Computed values

Task: estimate the LDA result for In4PN2Sb (Pm).
Answer: volume 21 Å³/atom

Task: estimate the PET-MAD-S 1.6 (machine-learned potential) result for rhombohedral AlLaO3 (No. 167) (ε_[11-20] = +1%, uniaxial).
Answer: volume 11 Å³/atom
As measured, unstrained AlLaO3 (R-3c) has a volume of 11.05 Å³/atom (diffraction).

Task: estimate the HISS result for monoclinic HgTi2I2Br2 (No. 12).
Answer: volume 32 Å³/atom

Task: estimate the GFN1-xTB (tight binding) result for hexagonal GeSi3 (No. 187) ((0001)-plane biaxial strain: -2%).
Answer: volume 22 Å³/atom

Q: What does r2SCAN give for tetragonal AgMgRbTe2 (No. 119) (ε_[001] = -1%, uniaxial)?
A: The volume is 32 Å³/atom.

Q: What does LDA give for rhombohedral In4BP5 (No. 160)?
A: The volume is 22 Å³/atom.

Task: estimate the LDA result for tetragonal BiIn4Sb2Se (No. 121) ((100)-plane biaxial strain: +2%).
Answer: volume 35 Å³/atom

Task: estimate the PBEsol result for tetragonal Ga6ZnMg (No. 123).
Answer: volume 17 Å³/atom

Q: What does r2SCAN give for tetragonal Hg2SnSiBi4 (No. 82)?
A: The volume is 36 Å³/atom.

Q: What does SevenNet-0 (machine-learned potential) give for cubic TlMgCl3 (No. 221)?
A: The volume is 26 Å³/atom.

Q: What does LAK give for rock-salt ScN (No. 225)?
A: The volume is 12 Å³/atom.
As measured, it has a volume of 10.94 Å³/atom (diffraction).

Q: What does PET-MAD-S 1.6 (machine-learned potential) give for tetragonal InB3As4 (No. 115)?
A: The volume is 17 Å³/atom.

Task: estimate the PET-OMat-S (machine-learned potential) result for rhombohedral SnPd2Ca (No. 166) (ε_[1-100] = +3%, uniaxial).
Answer: volume 22 Å³/atom

Q: What does r²SCAN-L give for Mg3Pt2Au (P4/mmm) (-0.75% biaxial strain in the (110) plane)?
A: The volume is 16 Å³/atom.

Task: estimate the vdW-DF3-opt2 result for Hg4S2SeTe (I-42m).
Answer: volume 29 Å³/atom

Q: What does PBEsol+U give for MgZnO2 (P4/nmm) (at 4.5 GPa)?
A: The volume is 9 Å³/atom.

Task: estimate the PBEsol result for wurtzite CdSe (No. 186) (P = 8 GPa).
Answer: volume 25 Å³/atom
As measured, CdSe (P63mc) at ambient pressure has a volume of 28.05 Å³/atom (diffraction).

Q: What does B3LYP give for tetragonal MnS (No. 119)?
A: The volume is 23 Å³/atom.
As measured, MnS (F-43m) has a volume of 21.95 Å³/atom (diffraction).

Q: What does HSE06+D3(BJ) give for trigonal MoWSSe3 (No. 156)?
A: The volume is 18 Å³/atom.

Q: What does PET-OMat-S+D3(BJ) (machine-learned potential) give for monoclinic ScO2 (No. 12) (ε_[100] = +3%, uniaxial)?
A: The volume is 11 Å³/atom.

Q: What does HSE06 give for AgSeF6 (Fm-3m)?
A: The volume is 19 Å³/atom.

Q: What does SevenNet-l3i5 (machine-learned potential) give for rhombohedral Sn5SSe3Te (No. 160)?
A: The volume is 28 Å³/atom.

Q: What does GFN1-xTB (tight binding) give for fluorite-type CoSi2 (Fm-3m) (+2% biaxial strain in the (111) plane)?
A: The volume is 14 Å³/atom.
As measured, unstrained CoSi2 (Fm-3m) has a volume of 12.87 Å³/atom (diffraction).

Q: What does SCAN give for tetragonal TaNaCs2Se4 (No. 121)?
A: The volume is 35 Å³/atom.